trigonal Mo4S5Se3 (P3m1), +1% biaxial strain parallel to (0001) by GFN1-xTB (tight binding) (remark: doubtful: it relaxed to a cell whose proportions differ from the given one's by over 8%) => energy relative to the unstrained cell 1.986 meV/atom, mean in-plane stress, positive in tension 1.674 GPa
tetragonal Li2PtF6 (P42/mnm), +2% biaxial strain parallel to (001) by DFT-PBEsol => lowest optical phonon at the zone centre (negative if imaginary) 58.29 cm⁻¹, mean electronic relative permittivity 2.657, long-wavelength refractive index (mean over directions) 1.630, birefringence (extraordinary less ordinary index) 0.060; vs experiment: unstrained Li2PtF6 (P42/mnm): refractive index 1.566 (single crystal, least principal value)
cubic Pt (Fm-3m) by DFT-r2SCAN => volume 15.3 Å³/atom; vs experiment: volume 15.09 Å³/atom (diffraction)
Li3N (P6/mmm), -1% biaxial strain in the (0001) plane by TASK => calculated smallest direct gap 2.081 eV
rhombohedral AgAl (R-3m), [1-100] axis strained uniaxially by -1% by EAM (force field) => volume 16.6 Å³/atom
MgCd2ZnSe4 (Imm2) by PET-OMat-S (machine-learned potential) => bulk modulus 46 GPa
rhombohedral MgPb (R-3m), using the InPb cell parameters by DFT-PBEsol (remark: doubtful) => mean Fermi velocity 11.17 10⁵ m/s
monoclinic LuScTi2O7 (C2/c) by DFT-PBE (remark: doubtful) => mean electron mass 4.14 m_e
rhombohedral Cd4HgTe5 (R3m) by DFT-PBEsol => lattice constant a 4.598 Å, lattice constant c 56.20 Å, density 6.236 g/cm³, mean distance to the nearest neighbour 2.813 Å, shortest distance from Cd to its first shell of neighbours 2.811 Å, longest distance from Cd to its first shell of neighbours 2.815 Å
tetragonal BaSnHf2O6 (P4/mmm) by DFT (LDA) => volume 13.7 Å³/atom
antiperovskite ZnCNi3, +2% biaxial strain parallel to (001) by MACE-MPA-0 (machine-learned potential) => energy relative to the unstrained cell 8.898 meV/atom, mean in-plane stress, positive in tension 6.486 GPa
tetragonal NbCo2Ni (P4/mmm) by DFT-PBEsol => energy of formation -0.25 eV/atom
CePtSi2 (Cmcm) by DFT-PBE => net moment 0.10 μB/atom
monoclinic BiSb6 (C2/m) by DFT-PBEsol => lattice constant a 13.05 Å, lattice constant b 4.347 Å, lattice constant c 9.250 Å, density 7.635 g/cm³, mean distance to the nearest neighbour 3.060 Å, β of the conventional cell 128.9 °
cubic MnO2 (Fm-3m) by DFT-r2SCAN => net moment 1.00 μB/atom
trigonal ZrTe2 (P-3m1), using the RhTe2 cell parameters by r²SCAN+rVV10 => density of states within about 0.2 eV of the Fermi level 0.334 states/eV per atom, mean Fermi velocity 4.629 10⁵ m/s